Computed values

Q: What does PW91 give for cubic double perovskite ReCrSr₂O₆ (under biaxial strain of +3% in the (111) plane) (remark: doubtful)?
A: The calculated band gap is 0.0 eV.
When ReCrSr2O6 (Fm-3m) is measured, the band gap is 0.21 eV (film, optical absorption and electrical transport).

Task: estimate the rev-vdW-DF2 result for the platinum telluride PtTe [R-3m] (under biaxial strain of -3.6% in the (10-10) plane).
Answer: calculated band gap 0.0 eV
In experiments on unstrained PtTe (R-3m), the band gap is 0 eV (a metal, no gap).

Q: What does LDA give for a 2D slab of ZrHfN₂Br₂ (in-plane uniaxial ε = +6%, ⊥ shortest lattice translation)?
A: The calculated band gap is 1.7 eV.

Task: estimate the RPBE+D3 result for a 2D slab of Bi₂Se₂Te (isotropic in-plane strain of +1.6%).
Answer: calculated band gap 1.1 eV

Q: What does HSE06@PBE give for the rubidium palladium carbide Rb₂PdC₂ [P-3m1]?
A: The calculated band gap is 2.5 eV.
Measurements on Rb2PdC2 (P-3m1) find an optical gap of 2.77 eV (at the absorption edge's inflection point, at an unstated temperature, by diffuse reflectance, on a powder).

Task: estimate the PW91 result for PtSr₂TeO₆ [I4/m].
Answer: calculated band gap 0.2 eV

Task: estimate the GGA-PBE result for In₄P₃N [P-43m] (under biaxial strain of +0.8% in the (001) plane).
Answer: calculated band gap 0.0 eV

Task: estimate the GGA-PBE result for the Pt-Ni-Al compound PtNiAl₂ [Pmn2₁] (-4.5% [010] uniaxial strain).
Answer: calculated band gap 0.0 eV

Task: estimate the GGA-PBE result for rutile TiO₂ (+1% biaxial strain parallel to (001), zero out-of-plane strain).
Answer: calculated band gap 1.9 eV
In the lab, unstrained TiO2 (rutile, P42/mnm) shows a band gap of 3.0 eV.

Q: What does HSE06+D3(BJ) give for the cadmium zinc oxide CdZnO₂ [P3m1] (using the HgZnO₂ cell parameters)?
A: The calculated band gap is 1.3 eV.

Q: What does r²SCAN give for the Ru-Al-Co compound RuAl₂Co [Fm-3m] (under 10 GPa)?
A: The calculated band gap is 0.0 eV.

Task: estimate the LAK result for LiBOTe [Pmm2].
Answer: calculated band gap 0.0 eV

Task: estimate the GGA-PBEsol result for GeSi₃ [C2/m].
Answer: calculated band gap 0.4 eV

Task: estimate the r²SCAN result for Sn₂S₃Te [P3m1].
Answer: calculated band gap 0.0 eV

Task: estimate the HSE result for a 2D slab of lead oxide PbO.
Answer: calculated band gap 3.4 eV

Q: What does r²SCAN give for TaNb [P21/m]?
A: The calculated band gap is 0.0 eV.